AlIn3P3As (space group Amm2, No. 38), on the lattice of Ga3AlP3As; r2SCAN; calculated band-gap energy 1.39 eV
TlPbGaBr6 (space group P3); MGGAC; calculated band-gap energy 2.93 eV
TiS3 (space group Cmcm, No. 63), +1.5% biaxial strain in the (010) plane; HSEsol; calculated band-gap energy 1.00 eV [experiment: unstrained TiS3 (P21/m): band gap 1.3 eV]
Sn3Si4C3 (space group R3m, No. 160), +3% biaxial strain in the (0001) plane; LDA; calculated band-gap energy 0.00 eV
Sc4Ba3O9 (space group R-3, No. 148), +4.5% biaxial strain in the (11-20) plane, other dimensions held; r²SCAN+rVV10; calculated band-gap energy 3.71 eV
BAl3PSb3 (space group R3m, No. 160); r2SCAN; calculated band-gap energy 0.00 eV
PdMn7 (space group Fm-3m), -2% biaxial strain in the (001) plane; PBEsol (remark: doubtful); calculated band-gap energy 0.00 eV
PdTe2Se3 (space group Pm, No. 6); LDA; calculated band-gap energy 0.00 eV
Ba3SiO (space group Imma, No. 74); N12-SX; calculated band-gap energy 0.28 eV [experiment: Ba3SiO (orthorhombic inverse perovskite, Pnma): band gap 0.62 eV (ceramic, 300 K, diffuse reflectance)]
Cd5HgSe6 (space group P3m1); SOGGA11-X; calculated band-gap energy 2.72 eV
Al2In2SbAs3 (space group P-4m2, No. 115); DD-r²SCANH; calculated band-gap energy 1.22 eV
Ga2BeSiN4 (space group I-42m, No. 121); r2SCAN; calculated band-gap energy 3.95 eV
Cd5Se3Te2 (space group Imm2, No. 44), on the lattice of Hg5Se3Te2; TASK; calculated band-gap energy 1.72 eV [experiment: CdSe0.6Te0.4 (hexagonal, P63mc): band gap 1.55 eV (film, optical absorption)]
CdBa2SbO6 (space group Fm-3m, No. 225); WC; calculated band-gap energy 0.00 eV
S (space group Cmme, No. 67), at 1.5 GPa; r²SCAN+D3(BJ); calculated band-gap energy 1.05 eV [experiment: S (native sulfur, Fddd) at ambient pressure: band gap 2.6 eV (approximate)]
BaSrMo2O8 (space group Pm), +1.6% biaxial strain in the (100) plane; LDA (remark: doubtful: the result may owe much to the strain of another method's geometry); calculated band-gap energy 4.06 eV [experiment: BaSrMo2O8 (alloy, I41/a): band gap 4.71 eV (nanostructure, UV-visible absorption)]
BiCsN (space group C2/m, No. 12), +2% biaxial strain in the (010) plane, other dimensions held; HSE06 (remark: doubtful: it relaxed to a cell whose proportions differ from the given one's by over 8%); calculated band-gap energy 0.00 eV
RbCu3Se2 (space group P-3m1); HSE06; calculated band-gap energy 2.70 eV
CuBO2 (space group C2/c, No. 15); rVV10; calculated band-gap energy 1.80 eV
AgPd3Zr2 (space group P4mm, No. 99); HSE06; calculated band-gap energy 0.00 eV
CdSe (space group R3m, No. 160), -2% uniaxial strain along [1-100]; TASK; calculated band-gap energy 1.96 eV [experiment: unstrained CdSe (hexagonal, P63mc): band gap 1.74 eV]
Ga2AgCuBr8 (space group C2, No. 5), at 4.5 GPa; MS-PBEl; calculated band-gap energy 2.17 eV
MoN2 (space group P-6m2, No. 187); HSE06; calculated band-gap energy 1.30 eV
Al4N3P (space group Cm); HISS; calculated band-gap energy 1.87 eV